DFT results

crystal; space group; case; expt.; theory; calculated min. direct gap [eV]
KF; Fm-3m; biaxially strained by +3% in the (001) plane, cell otherwise fixed; unstrained KF (Fm-3m): band gap 10.8 eV; PBE0@PBE; 8.846
LaOCl; P4/nmm; -; -; r2SCAN+D4; 4.580
A-La2O3; -; -1.2% (0001) biaxial strain; La2O3 (C-form, Ia-3): optical gap 5.6 eV (film, onset of strong absorption, UV absorption edge); HSE06@PBE; 5.817
AlAs; -; under 0.5 GPa; AlAs (cubic, F-43m) at ambient pressure: smallest direct gap 2.95 eV; rVV10; 1.595
zinc-blende AlP; -; +0.5% (001) biaxial strain; unstrained AlP (zincblende, F-43m): smallest direct gap 3.62 eV (300 K, excitonic gap, photoluminescence); GW (G0W0 from PBE); 4.087
layered LiCoO2; -; +2.4% (0001) biaxial strain; -; LDA; 0.904
wurtzite BP; P63mc; -; BP (F-43m): smallest direct gap 4.25 eV (film, photo- and electroreflectance); TPSS; 3.000
wurtzite SiC; -; -; SiC (3C, F-43m): smallest direct gap 6.0 eV (298 K); GFN1-xTB (tight binding); 4.221